vdW-DF3-opt1 run on Ba₆SnGeO₂ (Fm3̄m, cubic) finished: volume = 30.7 Å³/atom
SevenNet-l3i5 (machine-learned potential) run on Sc3Ir2In3 (P-62m) finished: volume = 20.2 Å³/atom
optPBE-vdW run on TaVGa2 (Pm) finished: volume = 15.8 Å³/atom
PBEsol run on W₈Hg (I4/mmm, tetragonal), +3.6% uniaxial strain along [001] finished: volume = 16.3 Å³/atom
MACE-MPA-0 (machine-learned potential) run on Sn₃Si₅ (Cm, monoclinic) finished: volume = 25.5 Å³/atom
BEEF-vdW run on Rb₄ZnP₂ (R3̄m, rhombohedral) finished: volume = 40.4 Å³/atom
HSE06 run on NbCoSi (F-43m) finished: volume = 14.4 Å³/atom
r2SCAN+D3(BJ)+SOC run on SnSTe (I2₁2₁2₁, orthorhombic), -2% uniaxial strain along [100] finished: volume = 33.3 Å³/atom
LDA run on hcp Rh finished: volume = 13.3 Å³/atom; vs measured: Rh (Fm-3m): volume = 13.75 Å³/atom (diffraction)
HSE06 run on Ta₄AuIn₃ (P4/mmm, tetragonal) finished: volume = 18.8 Å³/atom
PBEsol run on Pb₂Ti₃O₈ (C2/m, monoclinic) finished: volume = 13.5 Å³/atom
r2SCAN run on Cd₃ZnSe₄ (R3m, rhombohedral) finished: volume = 27.3 Å³/atom
r2SCAN-L run on BiSbO₄ (Cm, monoclinic) finished: volume = 15.1 Å³/atom; vs measured: BiSbO4 (C2/c): volume = 12.86 Å³/atom (293 K, diffraction)
PET-OMat-S (machine-learned potential) run on Zr₂GaBi₃ (P4̄m2, tetragonal) finished: volume = 25.0 Å³/atom
PBEsol run on Ti₄Ga₃Si₅ (Cm, monoclinic) finished: volume = 14.6 Å³/atom
optPBE-vdW run on davemaoite (CaSiO₃) (Pm3̄m, cubic), +4.5% biaxial strain in the (110) plane finished: volume = 10.1 Å³/atom; vs measured: unstrained CaSiO3 (P-1): volume = 13.23 Å³/atom (diffraction)
PBEsol run on Ta₂Ni₂Ga (Cmmm, orthorhombic) finished: volume = 13.9 Å³/atom
r2SCAN run on Mg₂Au₂Ga (C2/m, monoclinic) finished: volume = 18.8 Å³/atom
HSEsol run on NiGe (P2₁3, cubic) finished: volume = 12.3 Å³/atom; vs measured: NiGe (Pnma): volume = 13.40 Å³/atom (diffraction)
r2SCAN run on Pd₉In₂Sn (P3̄m1, trigonal) finished: volume = 16.0 Å³/atom
MS0 run on HfCuZn (P6̄m2, hexagonal) finished: volume = 15.2 Å³/atom
HSE06 run on AgRhCuSi (F4̄3m, cubic) finished: volume = 13.6 Å³/atom
HSE06 run on Cs₂SrMnBr₆ (Fm3̄m, cubic) finished: volume = 37.0 Å³/atom
PET-OMat-S (machine-learned potential) run on MgCN₂ (I4̄2d, tetragonal) finished: volume = 14.3 Å³/atom
vdW-DF3-opt1 run on CoNiB₂ (Pmn2₁, orthorhombic) finished: volume = 7.7 Å³/atom
PBEsol run on Rb₂ScInI₄Br₂ (P1̄, triclinic) finished: volume = 40.1 Å³/atom
rev-vdW-DF2 run on V₂Al (I4/mmm, tetragonal) finished: volume = 14.1 Å³/atom
r2SCAN run on Pd₂AgSn (Fm3̄m, cubic) finished: volume = 16.7 Å³/atom
AM05 run on AlCu (P6/mmm, hexagonal), -1.2% uniaxial strain along [1-100] finished: volume = 14.8 Å³/atom; vs measured: unstrained AlCu (C2/m): volume = 14.03 Å³/atom (diffraction)
HSE06 run on InAuSb₂ (Pmm2, orthorhombic) finished: volume = 24.9 Å³/atom
SCAN+rVV10 run on CsClF₆ (R3̄m, rhombohedral), +2% uniaxial strain along [11-20] finished: volume = 16.7 Å³/atom
SCAN+rVV10 run on TiNiSi₄ (R3̄m, rhombohedral) finished: volume = 14.4 Å³/atom